Calculated properties

wurtzite-derived Mg₂N₃P, -1% uniaxial deformation along [001] / BLYP / average volume per atom 11.2 Å3/atom [lab value: unstrained Mg2N3P (Cmc21): volume 10.87 Å³/atom (diffraction)]